Benchmark for (CH6N3)(BF4) (R3m)

Band gap
- calculated, DFT (r2SCAN): 6.32 eV
- calculated, HSE06+D3: 7.45 eV
- calculated, HISS: 8.28 eV
- calculated, GLLB-SC: 9.12 eV
- calculated, r2SCAN+D3(BJ): 6.29 eV
- calculated, r2SCAN+rVV10: 6.23 eV
- calculated, DFT-LDA: 5.52 eV
- calculated, mTASK: 7.88 eV
- calculated, hybrid DFT (HSE06): 7.35 eV
- calculated, PBEsol+D3(BJ): 5.38 eV
- calculated, rVV10: 5.43 eV
- calculated, GAM: 5.73 eV
- measured: 6.42 eV (optical gap, UV transmission cut-off edge)

Lattice constant a
- calculated, HSE06+D3: 7.373 Å
- measured: 7.452 Å (diffraction)

Lattice constant c
- calculated, HSE06+D3: 8.585 Å
- measured: 9.105 Å (diffraction)